- Cr2CoAl3 in P4/mmm: MACE-MPA-0 (machine-learned potential) (remark: not the ground state) mean atomic volume 13.1 Å3/atom
- V5Mo in P-3m1, (0001) plane strained biaxially by -1.2%: PET-OMAD-S (machine-learned potential) mean atomic volume 13.3 Å3/atom
- LaScCu2O2Te2 in P4mm: DFT-PBEsol mean atomic volume 18.1 Å3/atom
- BaPb2F6 in Immm, at 10 GPa: PET-OMat-S (machine-learned potential) mean atomic volume 16.7 Å3/atom
- Y2ScInN4 in P4mm, -2% biaxial strain in the (001) plane: DFT-PBEsol mean atomic volume 12.9 Å3/atom
- PbZrO3 in R-3: DFT-PBEsol mean atomic volume 16.3 Å3/atom; vs lab value: PbZrO3 (Pbam): volume = 14.27 Å³/atom (100 K, diffraction)
- Sc3Sb2Se in Immm, uniaxially strained by -2.4% along [100]: r2SCAN+SOC mean atomic volume 23.5 Å3/atom
- LiTaSe3 in R3c: DFT (r2SCAN) mean atomic volume 22.1 Å3/atom
- LuScZnIn in I4/mmm, -3% biaxial strain in the (110) plane: DFT-PBEsol mean atomic volume 20.5 Å3/atom
- V2B3 in Cmcm, -1% biaxial strain in the (001) plane: r2SCAN+D3(BJ) mean atomic volume 8.0 Å3/atom; vs lab value: unstrained V2B3 (Cmcm): volume = 8.41 Å³/atom (diffraction)
- VMnCd in I4mm: SCAN+rVV10 mean atomic volume 14.3 Å3/atom
- Ag2SrO2 in C2/c: DFT (r2SCAN) (remark: doubtful) mean atomic volume 16.7 Å3/atom
- Be4ZrTi in Immm, (001) plane strained biaxially by -0.5%: DFT-PBEsol mean atomic volume 12.2 Å3/atom
- W2TiMoSi4 in Pm: DFT (r2SCAN) mean atomic volume 14.2 Å3/atom
- Co2Ag3 in R-3m: DFT-PBEsol mean atomic volume 14.3 Å3/atom
- Ge4SSe2Te in C2/m: DFT (r2SCAN) mean atomic volume 22.7 Å3/atom
- WMo3 in P4/nmm: hybrid DFT (HSE06) mean atomic volume 15.5 Å3/atom
- SrIrCoSi2 in I-4m2: LAK mean atomic volume 17.5 Å3/atom
- La2PtZnSi2 in P-6m2: PET-OMAD-S (machine-learned potential) mean atomic volume 21.7 Å3/atom
- Mg2Si in Fm-3m, (111) plane strained biaxially by +2%: N12 mean atomic volume 20.5 Å3/atom; vs lab value: unstrained Mg2Si (Fm-3m): volume = 21.22 Å³/atom (diffraction)
- OsGa in Pm-3m: PET-OMat-S (machine-learned potential) mean atomic volume 14.2 Å3/atom
- BaAuIn3 in I4mm: DFT (r2SCAN) mean atomic volume 27.9 Å3/atom
- Na2PbOTe in P4/mmm: DFT-PBEsol mean atomic volume 21.7 Å3/atom
- Sn2Ge3S2Te3 in Cm: DFT (r2SCAN) mean atomic volume 27.4 Å3/atom